DFT results

PBE+U predicts that Gd2FeIn8 (P4/mmm) has a lattice parameter a of 4.629 Å and a c of 12.36 Å.
LDA predicts that Al2PAs (P3m1) has a calculated direct band gap of 2.097 eV.
PBEsol gives Ba2BiTaO6 (No. 148) (remark: doubtful) a m_h* (harmonic average over directions) of 0.403 mₑ.
MACE-MPA-0 (machine-learned potential) gives SnSiO4 (C2221) a mean atomic volume of 18 Å³/atom.
PET-MAD-S 1.6 (machine-learned potential) gives InGaAlSb3 (Cm) a G_Hill of 24.55 GPa and a modulus of elasticity (Hill average) of 62.63 GPa.
PBE predicts that HfNb3O8 (No. 121) (remark: doubtful) has a mean density of states in a window of roughly ±0.4 eV centred on E_F of 0.762 states/eV per atom.
As measured, HfSiO4 (I41/amd) has a highest zone-centre phonon of 1018 cm⁻¹ (Raman spectroscopy). BLYP gives HfSiO4 (Cmmm) (remark: without LO-TO splitting) a highest Γ-point phonon frequency of 815 cm⁻¹.
PBE predicts that B2 TiRu (No. 221) has a mean density of states in a window of roughly ±0.2 eV centred on E_F of 0.273 states/eV per atom and a Fermi-surface average of v_F of 6.339 10⁵ m/s.
PET-OMat-S (machine-learned potential) predicts that NiAgCu2In2 (No. 187) has an E_form of 0.1 eV per atom.
LDA predicts that MoWTe4 (No. 187) has an E_form of -0.2 eV per atom.
PBEsol predicts that Ba2SrSO6 (No. 225) has an electron band mass of 0.49 mₑ.
PET-OMAD-S (machine-learned potential) gives Ge3Si7 (No. 160) (+0.8% (010) biaxial strain) an E_strain of 1.445 meV atom⁻¹ and a direction-averaged in-plane stress σ_ip (positive for tension) of 1.356 GPa.
r²SCAN gives CuIn2GeO6 (P-6m2) a total magnetic moment per atom of 0.1 μB per atom.
SevenNet-0 (machine-learned potential) gives CdZn9 (No. 38) (remark: doubtful: it relaxed to a cell whose proportions differ from the given one's by over 8%) an E_form of 0.0 eV per atom.
PBE+D3(BJ) gives SnZnO2 (No. 99) (remark: doubtful) an electron band mass of 0.32 mₑ.
PBEsol predicts that Fe3CoPd2 (No. 156) (in the unit cell of Fe3CoMn2) has a mean density of states in a window of roughly ±0.2 eV centred on E_F of 1.325 states/eV per atom, a spin polarization near the Fermi level of 10.15 % and a largest atomic spin magnetic moment of 1.792 μB.
vdW-DF predicts that MgZn2O3 (No. 44) (uniaxial [010] strain of +2%, laterally clamped) has an electron band mass of 0.25 mₑ.
r²SCAN predicts that FeMn (No. 221) has an E_form of 0.2 eV per atom.
r²SCAN gives Na2Sb4O11 (No. 167) (+2% (10-10) biaxial strain) a direction-averaged in-plane stress σ_ip (positive for tension) of 4.678 GPa.
PBE gives LaMnAu2 (No. 123) (remark: doubtful: it includes the strain energy of another functional's geometry) an E_form of -0.3 eV per atom.
In the lab, unstrained NiO (Fm-3m) shows a band gap of 3.6 eV (direct). PBE+U predicts that NiO (Fm-3m) (+1.2% biaxial strain in the (001) plane) (remark: not the ground state) has a calculated electronic band gap of 2.3 eV.
PBEsol gives Ba2BiNbO6 (No. 87) an electron band mass of 0.56 mₑ.
r²SCAN predicts that Fe3GaB (No. 221) has a total magnetic moment per atom of 1.2 μB per atom.
PBE predicts that Ta2Nb2WGe5 (R-3m) has a mean density of states in a window of roughly ±0.2 eV centred on E_F of 0.736 states/eV per atom.
optB88-vdW gives HfNiSn half-Heusler (-1.5% uniaxial deformation along [111]) an E_strain of 2.197 meV atom⁻¹ and a uniaxial tensile stress (negative in compression) of -2.577 GPa.
PET-OMAD-S (machine-learned potential) gives In3PAs2 (I-4m2) a G_Hill of 26.81 GPa, a modulus of elasticity (Hill average) of 69.34 GPa, an elastic tensor component C11 of 99.04 GPa, an elastic tensor component C12 of 24.32 GPa, an elastic tensor component C13 of 44.49 GPa and an elastic tensor component C33 of 78.87 GPa.
rVV10 predicts that Ge2Sb2O5 (No. 164) has a DOS at E_F of 0.094 states/eV per atom.
PBE+U predicts that Sr3FeO4F (No. 140) has a largest atomic spin magnetic moment of 4.150 μB.
LDA predicts that Mg2ZnO3 (No. 156) (+0.8% (0001) biaxial strain) has a lattice parameter a of 3.265 Å, a c of 14.98 Å, a crystallographic density D_x of 3.890 g/cm³, a ⟨d_NN⟩ of 1.957 Å, a min. O–1NN distance of 1.948 Å and a maximum first-shell O–neighbour separation r_max of 1.981 Å.
rigid-ion Morse (force field) predicts that Ba2ZrTiO6 (No. 99) (-2% uniaxial deformation along [100]) (remark: doubtful) has an E_strain of 4.663 meV atom⁻¹ and a uniaxial tensile stress (negative in compression) of -5.481 GPa.
LDA predicts that PbZnTe2 (I4/mcm) (remark: doubtful: it includes the strain energy of another functional's geometry) has an E_form of 0.1 eV per atom.
MACE-MPA-0 (machine-learned potential) predicts that Mn2Cu3Ni3 (No. 115) has a mean atomic volume of 12 Å³/atom.